Within r2SCAN meta-GGA, BiGaLaSb (#20) is found to have a modulus of rigidity (G) of 35 GPa and a modulus of elasticity in tension of 88 GPa.
Within HSE06 hybrid DFT, Ga$_2$SrP$_2$ (#166) is found to have a ΔE$_f$ of -0.75 eV atom⁻¹.
Within DFT (PBEsol), La5Sn2Bi2 (Cmce) (wavelength: 633, thickness: 10) is found to have a CIE 1976 colour parameter b* of 3, a CIE 1976 a,b chroma of 3, a solar absorptance of a flat surface of 54 %, a luminous transmittance in daylight (10 nm film) of 28 %, a width of the photon-energy interval showing hyperbolic behaviour of 0.00 eV and a reflectance contrast between polarisations at 633 nm of 1 points.
Within r2SCAN meta-GGA, Pb$_4$Hg (#166) is found to have a ρ of 11.33 g cm⁻³, a ΔE vs. competing phases of 18 meV atom⁻¹, a cohesive energy E$_c$ of 2.32 eV atom⁻¹ and a density of states at the Fermi level of 0.52 per eV per atom. In the lab, Hg0.2Pb0.8 (fcc solid solution, Fm-3m) shows a density of 11.8 g/cm³ (X-ray density).
Within HSE06+D3, LaTlI (#129) is found to have a ρ of 8.52 g cm⁻³ and a ΔE vs. competing phases of 116 meV atom⁻¹.
Within derived from displacements and Berry phases for the dielectric response (r2SCAN), ZnGdCsO$_3$ (#63) is found to have a wavenumber of the lowest infrared-active vibration of 23 cm^-1.
Within r2SCAN meta-GGA, MnCs$_3$H$_5$ (#140) is found to have a ΔE$_f$ of -0.26 eV atom⁻¹.
GdLa$_2$Si$_2$ (#127) was studied in r2SCAN meta-GGA, where its ρ equals 5.99 g cm⁻³, its ΔE vs. competing phases equals -1 meV atom⁻¹, its cohesive energy E$_c$ equals 4.99 eV atom⁻¹ and its density of states at the Fermi level equals 0.43 per eV per atom.
Within an independent-particle absorption spectrum (r2SCAN, shifted to HSE06's gap), RbSb (P212121) is found to have an independent-particle birefringence Δn in the long-wavelength limit of 0.513, a difference in optical absorption threshold between polarizations of 0.48 eV, a n(0) (IPA) of 2.72, a high-frequency dielectric constant ε$_∞$ in the independent-particle approximation of 7.38 and a computed absorption onset relative to the band gap of 0.03 eV.
Within r2SCAN+rVV10, the (010) surface of Bi (C2/m) (remark: perhaps lowered by a distortion) is found to have a surface energy γ of 0.43 J/m². Experiment gives Bi (phase not stated) a mean surface energy of 0.55 J/m² (523 K).
Within r2SCAN+U, alpha-B$_2$O$_3$ is found to have a volume per atom of 9.2 A^3/atom. In the lab, it shows a volume of 9.05 Å³/atom (diffraction).
Within DD-RSH-CAM with spin-orbit coupling, GaCd$_2$CuTe$_4$ (#121) is found to have a computed energy band gap of 1.41 eV.
zinc-blende HgSe (#216) was studied in r2SCAN+rVV10, where its luminous transmittance in daylight (10 nm film) equals 43 %, its −Re(ε)/Im(ε) at a wavelength of 633 nm equals 0.00, its reflectivity at 633 nm equals 32 %, its reflectance contrast between polarisations at 633 nm equals 0 points and its CIELAB a* − b* equals -8.1.
Bi$_2$La$_3$Se (#164) was studied in DFT (PBEsol), where its modulus of rigidity (G) equals 32 GPa and its modulus of elasticity in tension equals 81 GPa.
Within HSE06 hybrid DFT, BeLi$_2$SiS$_4$ (#7) is found to have a computed lowest direct bandgap of 4.81 eV.
Within HSE06 hybrid DFT, Lu$_2$BaO$_4$ (#63) is found to have a largest principal value of the lattice thermal conductivity tensor at 300 K (HSE06, phonon BTE) of 9.25 W/m·K.
WAl$_2$O$_6$ (#136) was studied in HSE06 hybrid DFT, where its computed energy band gap equals 3.14 eV.
Within r2SCAN meta-GGA, Ga$_2$Au$_4$Na (#14) is found to have a modulus of rigidity (G) of 25 GPa and a modulus of elasticity in tension of 69 GPa.
Within r2SCAN meta-GGA, CuTh$_2$C$_2$ (#139) is found to have a ρ of 10.21 g cm⁻³, a ΔE vs. competing phases of -29 meV atom⁻¹, a cohesive energy E$_c$ of 6.58 eV atom⁻¹ and a density of states at the Fermi level of 0.46 per eV per atom.
Mn3Cr(PO4)4 (P-1) was studied in r2SCAN+U, where its modulus of rigidity (G) equals 63 GPa and its modulus of elasticity in tension equals 156 GPa.
CsPN$_2$ (#64) was studied in rev-vdW-DF2, where its net spin moment equals 0.00 μB/atom.
CuBC$_4$N$_4$ (#215) was studied in HSE06 hybrid DFT, where its computed lowest direct bandgap equals 4.93 eV.
Within rev-vdW-DF2, PtTe (#166) is found to have a ρ of 11.57 g cm⁻³, a ΔE vs. competing phases of -6 meV atom⁻¹ and a density of states at the Fermi level of 0.49 per eV per atom.
Within r2SCAN+rVV10, Cu$_2$GeSeS$_2$ (#9) is found to have a volume per atom of 19.1 A^3/atom.